Simulation summary

NaCl-type LaS by PET-OMat-S (machine-learned potential) (remark: without LO-TO splitting) => maximum zone-center phonon frequency (no LO-TO splitting) 251 1/cm
AgIrMo4Pt2 (Pmm2, orthorhombic), +0.75% biaxial strain parallel to (001) by MACE-MPA-0 (machine-learned potential) => V/N 15.6 Å³ per atom
10H-SZn by PET-MAD-S 1.6+D3(BJ) (machine-learned potential) => V/N 19.3 Å³ per atom [experiment: volume = 19.76 Å³/atom (10-layer polytype, diffraction)]
O8Si3Ti (P3m1, trigonal), +4.5% biaxial strain parallel to (10-10) by DFT-LDA (remark: doubtful) => effective mass of electrons 5.23 m_e
Al4AsInSb4 (R3m, rhombohedral) by MACE-MPA-0 (machine-learned potential) => heat of formation -0.18 eV per atom
ZrGe3O8 (P2/m) by DFT (PBE) => computed direct band gap 1.212 eV
Ba2SrTi3O9 (Pm) by DFT (PBEsol) => effective mass of electrons 0.66 m_e
Ag2CO3 (P21/m, monoclinic), +1.5% biaxial strain parallel to (100) by vdW-DF-C09 => E(ε) − E(0) 2.157 meV/atom, mean in-plane stress (negative in compression) 1.964 GPa
ZrSi4GeN8 (I-4), -1.6% biaxial strain in the (001) plane by r2SCAN meta-GGA (remark: doubtful) => mh* (harmonic average over directions) 1.955 m_e
Cs2O12SrV4 (P4/mmm, tetragonal) by DFT (PBEsol) => ε(0) 8.1
CGe (P63/mmc, hexagonal), under an applied pressure of 2 GPa by PBE0 => computed direct band gap 1.537 eV
AuCoSn4 (C2/m, monoclinic) by rev-vdW-DF2 => theoretical density 9.097 g/cm3, nearest-neighbor distance averaged over all atoms 2.797 angstrom, lattice parameter a 12.80 angstrom, cell parameter along the b axis 3.111 angstrom, unit cell dimension c 6.961 angstrom, angle β between the conventional lattice vectors a and c 105.8 deg
Cu2S2Se2W (P2, monoclinic), +4.5% strain along the [010] axis, no transverse cell relaxation by rev-vdW-DF2 => nearest-neighbor distance averaged over all atoms 2.308 angstrom, minimum first-shell distance around Cu 2.306 angstrom, longest Cu–X distance (X = first-shell neighbor) 2.888 angstrom
HfTa3O8 (C2/m) by r2SCAN meta-GGA => DOS within ~0.4 eV of EF 0.403 states/eV per atom
L12 FePd3, +2.4% biaxial strain parallel to (001) by WC => net magnetic moment μ 1.07 μB per atom [experiment: unstrained FePd3 (Cu3Au type, Pm-3m): saturation moment per atom = 1.09 μB (0 K, ordered state)]
Mo3W5 (P2, monoclinic) by AM05 => DOS within ~0.2 eV of EF 0.494 states/eV per atom
MoS8TaW2 (Pmm2, orthorhombic), shear strain of +6.75% between the [100] and [001] directions by DFT (PBE) => DOS within ~0.4 eV of EF 0.215 states/eV per atom
Li3PS4 (I-42m, tetragonal), -2% axial strain in the [110] direction by HSE06@PBE => computed direct band gap 4.000 eV
hexagonal Br3La, +2.4% biaxial strain in (0001), no Poisson relaxation by DFT (PBEsol) => E(ε) − E(0) 5.678 meV/atom, mean in-plane stress (negative in compression) 1.235 GPa
GaAlBi2 (P-4m2), +1% uniaxial strain along [001] by DFT (PBE) => computed E_gap 0.00 eV
As2SeZn4 (P-6m2, hexagonal) by DFT (PBEsol) => computed E_gap 0.00 eV
cubic O3PbTi, initial space group: Pm-3m by DFT (PBEsol) => nearest-neighbor distance averaged over all atoms 2.123 angstrom, lattice parameter a 3.921 angstrom, smallest separation between any lead atom and another atom 2.773 angstrom [experiment: a = 3.97 Å (cubic)]
HfO6RuSr2 (P4/mmm, tetragonal) by HSE06 hybrid DFT => net magnetic moment μ 0.10 μB per atom
S2Ti (P-3m1, trigonal) by optB88-vdW => DOS within ~0.2 eV of EF 0.137 states/eV per atom
Ru5TiW4 (P4/mmm, tetragonal), +1.6% biaxial strain parallel to (001) by DFT (PBEsol) => V/N 14.7 Å³ per atom
Sr2BiAsO6 (I4/m), -4.5% biaxial strain in the (001) plane, other dimensions held by DFT (PBE) => nearest-neighbor distance averaged over all atoms 2.023 angstrom, minimum first-shell distance around O 1.823 angstrom, longest O–X distance (X = first-shell neighbor) 1.901 angstrom
AlInN8Y6 (C2/m, monoclinic) by r2SCAN meta-GGA => mh* (harmonic average over directions) 0.695 m_e
Al3B4N7 (Cm), at 4 GPa by r2SCAN+rVV10 => V/N 9.8 Å³ per atom
CoMn2Ni (Pmmm, orthorhombic) by rVV10 => net magnetic moment μ 0.06 μB per atom
Ge3N8Si3 (Pm, monoclinic) by mBJ (remark: doubtful) => mh* (harmonic average over directions) 1.971 m_e
hcp Ru (P63/mmc), -2.4% biaxial strain in the (10-10) plane, other dimensions held by DFT (PBE) => lowest zone-center optical phonon frequency (negative if imaginary) 210.7 1/cm
Br3Cl3Cs2Pb2 (P4mm, tetragonal), under an applied pressure of 0.5 GPa by DFT (PBEsol) => volume strain εV -2.294 %